According to r²SCAN+rVV10, FeTi<sub>2</sub>Si<sub>2</sub>(010) (C2/m, no. 12) (7.5 Å thick) has a net magnetic moment μ of 0.43 Bohr magnetons per atom. At the HSE06 level, NiTi<sub>2</sub>O<sub>5</sub>(001) (Cmcm, no. 63) (4.9 Å thick) shows a net magnetic moment μ of 0.25 Bohr magnetons per atom. At the HSE06 level, Ba3SrIr2O9 (P-3m1) shows a net magnetic moment μ of 0.27 Bohr magnetons per atom. According to MS-B86bl, FePd<sub>3</sub>Cu(110) (Cmcm, no. 63) (7.6 Å thick) has a net magnetic moment μ of 0.87 Bohr magnetons per atom. At the PBE0 level, NaPrO<sub>2</sub> (I4<sub>1</sub>/amd, no. 141) shows a net magnetic moment μ of 0.50 Bohr magnetons per atom. According to HSE06, orthorhombic SrCuCo2F8 (Cmmm) has a net magnetic moment μ of 0.58 Bohr magnetons per atom. At the HSE06 level, InCrO<sub>2</sub> (R-3m, no. 166) shows a net magnetic moment μ of 0.75 Bohr magnetons per atom. According to HISS, Sr<sub>2</sub>RuCuO<sub>6</sub> (I4/m, no. 87) has a net magnetic moment μ of 0.28 Bohr magnetons per atom. At the HISS level, the (110) surface of NiTeO4 (Imma) (8.5 Å film) (remark: not the ground state) shows a net magnetic moment μ of 0.17 Bohr magnetons per atom. At the HSE06 level, Ca<sub>2</sub>CrNbO<sub>6</sub>(010) (P2<sub>1</sub>/c, no. 14) (5.5 Å thick) (remark: not the ground state) shows a net magnetic moment μ of 0.30 Bohr magnetons per atom. At the HSE06 level, Rb<sub>2</sub>AgVSe<sub>4</sub>(100) (Fddd, no. 70) (4.4 Å thick) shows a net magnetic moment μ of 0.25 Bohr magnetons per atom. At the PBEsol level, Fe<sub>3</sub>Sn (P6<sub>3</sub>/mmc, no. 194) shows a net magnetic moment μ of 1.64 Bohr magnetons per atom. In the lab, it shows a saturation moment per atom of 1.7 μB (single crystal, 2 K, SQUID magnetometry). At the MVS level, MnFe<sub>3</sub>Ni (Fmm2, no. 42) shows a net magnetic moment μ of 2.39 Bohr magnetons per atom. At the PBEsol level, PdNi(001) (C2/m, no. 12) (4.3 Å thick) shows a net magnetic moment μ of 0.54 Bohr magnetons per atom. At the HSE06 level, BaGd<sub>2</sub>PdO<sub>5</sub>(101) (P4/mbm, no. 127) (4.4 Å thick) shows a net magnetic moment μ of 1.56 Bohr magnetons per atom. According to BEEF-vdW, BaCoAuP(100) (P4/nmm, no. 129) (7.6 Å thick) has a net magnetic moment μ of 0.00 Bohr magnetons per atom. At the HSE06 level, MnFe<sub>3</sub>(100) (I4/mmm, no. 139) (3.4 Å thick) shows a net magnetic moment μ of 3.28 Bohr magnetons per atom. According to MS-PBEl, a (010) film of Pt5In (about 8 Å thick ({110} on the underlying cubic axes), with Rh for the outermost Pt) (remark: doubtful) has a net magnetic moment μ of 0.17 Bohr magnetons per atom. At the PBEsol level, Rb<sub>2</sub>RhCo<sub>2</sub>S<sub>4</sub> (Fmmm, no. 69) shows a net magnetic moment μ of 0.33 Bohr magnetons per atom. According to HSE06, FeCu<sub>4</sub>SeS<sub>3</sub> (Cm, no. 8) has a net magnetic moment μ of 0.44 Bohr magnetons per atom. At the PBEsol+SOC level, NdP<sub>5</sub> (P2<sub>1</sub>/m, no. 11) shows a net magnetic moment μ of 0.52 Bohr magnetons per atom. At the r2SCAN level, Mn<sub>6</sub>Ga<sub>5</sub>Al(010) (Cmmm, no. 65) (11.4 Å thick) shows a net magnetic moment μ of 1.59 Bohr magnetons per atom. At the r2SCAN level, K<sub>2</sub>VCl<sub>3</sub>F(010) (Immm, no. 71) (7.3 Å thick) (remark: not the ground state) shows a net magnetic moment μ of 0.43 Bohr magnetons per atom. According to r2SCAN, CoAg<sub>2</sub>Cu(11-20) (R3m, no. 160) (5.4 Å thick) has a net magnetic moment μ of 0.50 Bohr magnetons per atom. At the HSE06 level, the tetragonal GeMn2SiY (100) surface (I4mm, tetragonal) (3.9 Å film) shows a net magnetic moment μ of 1.60 Bohr magnetons per atom. At the HSE06 level, the (110) surface of Mg4CuO5 (I4/mmm) (8.4 Å film) shows a net magnetic moment μ of 0.10 Bohr magnetons per atom. According to HSE06, Sc<sub>2</sub>MnRh<sub>3</sub> (P-3m1, no. 164) has a net magnetic moment μ of 0.76 Bohr magnetons per atom. According to HSE06, the (110) surface of Mn4FePtNi4 (P4mm) (6.1 Å film) has a net magnetic moment μ of 2.35 Bohr magnetons per atom. According to PBEsol, BaGdO<sub>3</sub>(10-10) (R-3c, no. 167) (3.6 Å thick) has a net magnetic moment μ of 1.20 Bohr magnetons per atom. According to HSEsol, FrOsF<sub>6</sub> (R-3, no. 148) has a net magnetic moment μ of 0.38 Bohr magnetons per atom. According to BLYP, ZrCrAlC(11-20) (P-6m2, no. 187) (7.7 Å thick) (remark: doubtful) has a net magnetic moment μ of 0.20 Bohr magnetons per atom. At the PBEsol level, MgFe<sub>3</sub>O<sub>4</sub> (Pm-3m, no. 221) shows a net magnetic moment μ of 1.50 Bohr magnetons per atom.